| Compound | Space group | Case | Functional | Cell volume per atom [A^3/atom] | observed |
|---|---|---|---|---|---|
| Ba2Pt9Ag2Zn6 | R-3m, no. 166 | - | r2SCAN meta-GGA | 17.7 | - |
| BaIn2O4 | P21/m, no. 11 | - | r2SCAN meta-GGA | 16.4 | BaIn2O4 (P21/c): volume 14.68 Å³/atom (diffraction) |
| Cr2SiB2 | P63/mmc | no spin | r2SCAN meta-GGA | 9.4 | - |
| Ba(OH)2 (barium hydroxide) | Imm2, no. 44 | - | r2SCAN+rVV10 | 13.5 | Ba(OH)2 (P21/c): volume 12.65 Å³/atom (10 K, diffraction) |
| Rb5IO6 | C2/m | - | r2SCAN meta-GGA | 19.7 | - |
| InSn2GeTe | P-3m1, no. 164 | - | r2SCAN+rVV10 | 32.6 | - |
| P5N5Br10 | P1, no. 1 | - | r2SCAN+rVV10 | 26.0 | P5N5Br10 (Pnma): volume 26.67 Å³/atom (diffraction) |
| NeCoF3 | P4/mbm, no. 127 | - | r2SCAN+U | 11.3 | - |
| MoOBr3 | P42nm | - | r2SCAN+rVV10 | 25.3 | - |
| GdCoC4 | Cmmm, no. 65 | - | r2SCAN meta-GGA | 11.7 | - |
| Cs3Ag3P2 | R-3m, no. 166 | - | DFT (PBE) | 33.0 | - |
| AgAlP2Se6 | C2, no. 5 | - | HSEsol | 23.8 | - |
| K2SnF6 (potassium hexafluorostannate) | Fm-3m, no. 225 | - | r2SCAN+U | 16.6 | - |
| LiYSe2 | R-3m, no. 166 | - | HSEsol | 22.3 | - |
| WRuB | Pnma, no. 62 | without spin polarization | r2SCAN meta-GGA | 11.7 | - |
| Sr2SnTe3 | P-3m1, no. 164 | - | r2SCAN+rVV10 | 35.6 | - |
| YMnO3 (yttrium manganite) | P21/m, no. 11 | - | r2SCAN meta-GGA | 11.1 | YMnO3 (P63cm): volume 12.41 Å³/atom (293 K, diffraction) |
| CsGaSe3 | P21/c, no. 14 | - | r2SCAN+rVV10 | 31.7 | volume 32.34 Å³/atom (diffraction) |
| Ag4Cl5F3 | Pm | - | DFT (PBEsol) | 20.1 | - |
| Ba2Ce2Th3O11 | R-3m, no. 166 | - | r2SCAN+U | 16.4 | - |
| SrMn3O4 | R-3m | - | r2SCAN+U | 12.3 | - |
| CrMnB | Ima2 | - | DFT (PBE) | 9.1 | - |
| α-zinc chloride | - | - | r2SCAN+rVV10 | 24.0 | ZnCl2 (P21/c): volume 25.33 Å³/atom (diffraction) |
| Zr2SbSe5I | C2/m | - | r2SCAN+rVV10 | 28.6 | - |